ZnTe [P6_3mc] by HSE06 => calculated energy band gap 2.26 eV; vs measured: ZnTe (F-43m): band gap 2.39 eV (2 K)
SrYZn [I4/mmm] by HSE06 => calculated energy band gap 0.00 eV
VPtAl [F-43m] by HISS => calculated energy band gap 1.51 eV
CdGeN2 [I-42d] by WC => calculated energy band gap 0.74 eV
V3MoRu2 [P4/mmm] by r²SCAN+SOC => calculated energy band gap 0.00 eV
Li4SnSiS6 [Cm] by evGW0@r²SCAN => calculated energy band gap 4.57 eV
thortveitite-type Sc2Ge2O7 [C2/m], +3% biaxial strain in the (100) plane, other dimensions held by r²SCAN+D3(BJ)-ATM => calculated energy band gap 4.65 eV
Ti2MoWS2Te6 [Cm] by rVV10 => calculated energy band gap 0.00 eV
hexagonal Pd2Ge, (0001) plane strained biaxially by -1% by PBEsol => calculated energy band gap 0.00 eV
Ca3VO4 [Cmmm] by r2SCAN (remark: not the ground state) => calculated energy band gap 0.91 eV
LuAl2Ga2N5 [R3m] by HSE06 => calculated energy band gap 3.38 eV
CaCdSe2 [R-3m] by DD-PBE0 => calculated energy band gap 2.37 eV
Al3PSb2 [P3m1] by HSE06 => calculated energy band gap 0.68 eV
Mg2Cu [P6_3/mmc] by HSE06 => calculated energy band gap 0.00 eV; vs measured: Mg2Cu (Fddd): band gap 0 eV (metallic, no gap)
Sn2TeSe5S [Cm] by MS0 => calculated energy band gap 0.60 eV
ScIn2AlN4 [Amm2], pressure: 12 GPa by HSE06 => calculated energy band gap 2.64 eV